Computed values

Pb3ZrTi2O9 in Cm | LDA | lowest optical phonon at the zone centre (negative if imaginary) 37.51 cm⁻¹
HfRu2IrO8 in C2/m | TPSS | density of states within about 0.4 eV of the Fermi level 0.608 states/eV per atom
RuNi2Si6 in I4/mmm | rSCAN | density of states within about 0.2 eV of the Fermi level 0.283 states/eV per atom
Hf2CrN3 in P-3m1 | PBE | lattice constant a 3.164 Å | density 11.61 g/cm³ | mean distance to the nearest neighbour 2.187 Å | longest distance from Hf to its first shell of neighbours 2.264 Å
Ni5Au3 in I4/mmm, -3% biaxial strain in the (110) plane, other dimensions held | LDA | density of states within about 0.2 eV of the Fermi level 1.510 states/eV per atom | spin polarisation near the Fermi level -63.59 % | largest spin moment on one atom 0.476 μB
tetragonal GeO2 | PBE (remark: without LO-TO splitting) | highest zone-center phonon 786 cm⁻¹; vs observed: highest zone-centre phonon = 873 cm⁻¹ (rutile-type, 300 K, micro-Raman spectroscopy)
Mn5CoSb9 in P4/n | PBE | largest spin moment on one atom 3.330 μB
rock-salt TiN in Fm-3m, -2% uniaxial strain along [001] | MEAM (force field) | volume 9.4 Å³ per atom; vs observed: unstrained TiN (Fm-3m): volume = 9.51 Å³/atom (diffraction)
W3VS8 in Imm2 | PBE+D3(BJ) | lattice constant a 3.151 Å | lattice constant b 23.84 Å | lattice constant c 5.463 Å | density 6.950 g/cm³ | mean distance to the nearest neighbour 2.381 Å | shortest distance from W to its first shell of neighbours 2.382 Å
Mo4S7Se in P3m1, (0001) plane strained biaxially by -3% | PBE+D3(BJ) | energy relative to the unstrained cell 29.55 meV/atom | mean in-plane stress, positive in tension -9.224 GPa
Pb2ZrTiO6 in P4/mmm, at 3 GPa | PBE (remark: doubtful) | electron effective mass 0.74 electron masses
VNBr in P-3m1 | PBE | magnetic moment 0.17 μB per atom
Fe2Co5Ni in P4/mmm, uniaxially strained by -1% along [001] | PBEsol | lattice constant a 2.453 Å | lattice constant c 13.99 Å | density 9.169 g/cm³ | mean distance to the nearest neighbour 2.443 Å | shortest distance from Ni to its first shell of neighbours 2.446 Å | longest distance from Ni to its first shell of neighbours 2.453 Å
NaS2 in P63/mmc | PET-OMAD-S (machine-learned potential) (remark: doubtful: it includes the strain energy of another functional's geometry) | formation energy 0.15 eV per atom; vs observed: NaS2 (I-42d): formation enthalpy = -49.2 kcal/mol (298 K)
MgHfN2 in I-42d | MACE-MPA-0 (machine-learned potential) | formation energy -1.36 eV per atom
Hg2SbBr in P3m1 | PBE | formation energy -0.13 eV per atom